Simulation summary

W2AuPd3 (Pmm2, no. 25) by PBEsol (remark: without LO-TO splitting) => top optical phonon 219 cm-1
ZnO, (11-20) plane strained biaxially by +1.6% by PBEsol (remark: without LO-TO splitting) => top optical phonon 527 cm-1; vs measured: unstrained ZnO (P63mc): highest zone-centre phonon 551.7 cm⁻¹ (single crystal, 10 K, inelastic neutron scattering)